Calculated properties

Compound, Symmetry, System, Theory, Result, experiment
rutile SnO2, P42/mnm, started as Pnnm, rigid-ion Morse (force field), shear modulus (VRH average) 116.7 GPa; VRH-averaged elastic modulus E 296.2 GPa; C11 302.2 GPa; C12 188.1 GPa; C13 131.4 GPa; C33 421.6 GPa, "shear modulus 101.67 GPa (rutile, 298 K, Hill average from single-crystal constants, ultrasonic pulse), Young's modulus 230 GPa (typical, dense ceramic), C11 261.7 GPa (cassiterite (rutile structure), 298 K), C12 177.2 GPa (cassiterite (rutile structure), 298 K), C13 155.5 GPa (cassiterite (rutile structure), 298 K), C33 449.6 GPa (single crystal)"
H4 Mg3 O5, "P-3m1, #164", -, rev-vdW-DF2, shear modulus (VRH average) 40.55 GPa; VRH-averaged elastic modulus E 99.13 GPa; C11 187.9 GPa; C12 56.50 GPa; C13 9.76 GPa, -